[SevenNet-l3i5 (machine-learned potential)] Ca2ZnO3 (Immm): ΔEf = -2.32 eV/atom
[r2SCAN meta-GGA] NbO2 (P42/mnm), in the TiO2 lattice: mean nearest-neighbour distance = 1.921 Å, mean Nb-site bond distance (CN = 6) = 1.965 Å
[r²SCAN+rVV10] Ag2GeTe2Se (Cmc21): computed E_gap = 0.19 eV
[r2SCAN meta-GGA] RaPbSO6 (P312): lowest q = 0 optical phonon frequency ν_opt (minus sign if imaginary) = 70.41 cm-1, average electronic part of the relative permittivity = 3.927, n∞ (orientational average) = 1.982
[EAM (force field)] Ta7Mo (P4/mmm): bulk modulus B0 = 198 GPa
[MS-PBEl] CsRb3K2As2 (P3m1), uniaxial ε_[0001] = +2%, ε⊥ = 0: computed E_gap = 0.37 eV
[r²SCAN+rVV10] alpha-Bi2SeO5: atomic volume = 15.7 Å^3/atom [measured: volume 15.91 Å³/atom (293 K, diffraction)]
[r2SCAN meta-GGA] CoP2O6 (P-31m) (remark: not the ground state; without LO-TO splitting): highest optical phonon frequency at Γ = 874 cm-1
[DFT (PBEsol)] Mg3STe2 (Imm2): computed E_gap = 1.90 eV
[PET-MAD-S 1.6 (machine-learned potential)] BaCuGe3 (Fmm2): atomic volume = 21.1 Å^3/atom
[HSE06 hybrid DFT] Ta3ZrC4 (P-6m2): average DOS within approximately ±0.2 eV of the Fermi level = 0.297 states/eV per atom
[rMS-RPBEl] PdCu3 (Pmm2): average DOS within approximately ±0.2 eV of the Fermi level = 0.325 states/eV per atom, mean magnitude of the group velocity on the Fermi surface = 7.036 10⁵ m/s
[DFT (PBEsol)] RaAuSF (P4/nmm) (remark: without LO-TO splitting): highest optical phonon frequency at Γ = 268 cm-1
[DFT (PBEsol)] Sr6ZrO8 (Fm-3m), uniaxial ε_[111] = +4.5%, ε⊥ = 0 (remark: without LO-TO splitting): highest optical phonon frequency at Γ = 550 cm-1
[r2SCAN meta-GGA] Fe3Pt6MnNi2 (C2/m) (remark: not the ground state): formation energy referenced to the Cmmm phases of FePt2Ni and FePt2Mn = -20.14 meV/atom, Hill-averaged Poisson ratio = 0.313, speed of sound (longitudinal, polycrystalline) = 4.706 km/s, polycrystalline shear wave velocity = 2.454 km/s, Debye temperature ΘD from the average sound velocity = 340.6 K
[PBEsol+DMFT] Ba2LaRuO6 (P-1) (remark: not the ground state): largest lasting magnetic moment of any d shell in the paramagnetic regime = 2.384 μB, largest instantaneous d-shell moment m_inst = 2.698 μB